Calculated properties

r2SCAN gives Re_Zn (site 1 of 2) in beta-ZnP₂ [No. 14] (sublattice concentration 1/8) a cell length a of 8.726 angstrom, a cell parameter along the b axis of 7.334 angstrom, a lattice parameter c of 7.501 angstrom, an average bond length at the dopant site (4 nearest neighbors) of 2.276 angstrom and a relative variation of the volume per atom of -0.493 %. PBEsol predicts that W_Nb (site 3 of 3) in a sheet of Nb₃ReSe₈ (sublattice concentration 1/9) has a cell length a of 3.345 angstrom, a cell parameter along the b axis of 11.60 angstrom, an out-of-plane distance between the outermost atoms of 3.450 angstrom, an average bond length at the dopant site (6 nearest neighbors) of 2.545 angstrom and an areal strain based on area per atom of -0.894 %. PBEsol predicts that TmPd₂Si₂ [No. 139] has a cell length a of 4.095 angstrom, a lattice parameter c of 9.912 angstrom, a crystallographic density Dx of 8.753 g/cm3, an average nearest-neighbor distance of 2.526 angstrom and a shortest interatomic distance d_min of 2.321 angstrom. In the lab, it shows a = 4.098, c = 9.882 Å. PBEsol predicts that La2Y3Pd2 [P-1] has a cell length a of 3.684 angstrom, a cell parameter along the b axis of 6.544 angstrom, a lattice parameter c of 8.612 angstrom, a crystallographic density Dx of 6.662 g/cm3, an average nearest-neighbor distance of 2.927 angstrom and an average distance from Pd to its 7 nearest neighbors of 2.950 angstrom.